## zinc-blende GaP (space group F-43m)
GW (G0W0@PBE) results
calculated direct band gap: 2.783 eV
expt.: smallest direct gap = 2.8 eV (zincblende, 0 K)

## As1 P3 Sn2 Zn2 (space group C2, no. 5), +2% biaxial strain in the (010) plane
HSE06@PBE results
calculated direct band gap: 1.161 eV

## Al3 B1 N6 Sc2 (space group P3m1, no. 156)
HSE06 hybrid DFT results
calculated direct band gap: 3.661 eV

## As1 Au2 O8 P1 (space group C2, no. 5), +1.5% biaxial strain in the (001) plane, other dimensions held
HSE06@PBE results
calculated direct band gap: 3.478 eV

## Al2 O6 Sn1 Sr1 (space group I-42m, no. 121)
DFT (PBEsol) results
calculated direct band gap: 0.893 eV

## Ruddlesden-Popper Ba2ZrO4 (space group I4/mmm, no. 139)
GLLB-SC results
calculated direct band gap: 6.045 eV

## bismuth trisulfide, two-dimensional (2D) nanosheet
r²SCAN+D3(BJ) results
calculated direct band gap: 1.929 eV

## Ge2SbInTe5 (space group P3m1), on the lattice of Ge2SbGaTe5
optB86b-vdW results
remark: doubtful: the gap is so narrow that the bands may be crossed or inverted
calculated direct band gap: 0.640 eV

## ordered Ga0.5Sc0.5N (space group P4/mmm, no. 123), on the lattice of GaAlN2
optB86b-vdW results
calculated direct band gap: 0.684 eV

## scandium orthoniobate (space group P21, no. 4)
HSE06 hybrid DFT results
calculated direct band gap: 4.112 eV
expt.: ScNbO4 (monoclinic wolframite-type, P2/c): band gap = 4.8 eV (powder, UV-vis diffuse reflectance)

## Cs1 Fe1 S2 (space group Immm, no. 71), +1.5% uniaxial strain along [010]
DFT (PBE) results
remark: doubtful: it relaxed to a cell whose proportions differ from the given one's by over 8%
calculated direct band gap: 0.976 eV

## C4 Si3 Ti1 (space group P-4m2, no. 115), -1.2% uniaxial strain along [001]
GFN1-xTB (tight binding) results
calculated direct band gap: 0.935 eV